C18H12N4 [P-1], +1.5% biaxial strain in the (001) plane by PET-OMat-S+D3(BJ) (machine-learned potential) => V/N 10.7 A^3/atom [measured: unstrained C18H12N4 (P-1): volume 11.19 Å³/atom (295 K, diffraction)]
Zr3HfCN3 [#123] by rVV10 => V/N 12.5 A^3/atom
face-centered cubic nickel, -0.75% uniaxial strain parallel to [111] by OFR2 => V/N 10.3 A^3/atom [measured: unstrained Ni (Fm-3m): volume 10.94 Å³/atom (293 K, diffraction)]
Li2HgSiSe4 [#40] by GGA-PBEsol => V/N 23.9 A^3/atom
PtCoGeSi [#6] by SevenNet-0 (machine-learned potential) => V/N 14.1 A^3/atom
SnCdSSe [#10], biaxially strained by -1.6% in the (001) plane by PET-OMAD-S (machine-learned potential) => V/N 22.7 A^3/atom
rock-salt YAs [Fm-3m] by SCAN+rVV10 => V/N 24.4 A^3/atom [measured: volume 24.21 Å³/atom (diffraction)]
Cd2Zn2Hg2S3Se3 [#1], ordered P1 structure with 56% unlike-atom pairs by r²SCAN => V/N 25.2 A^3/atom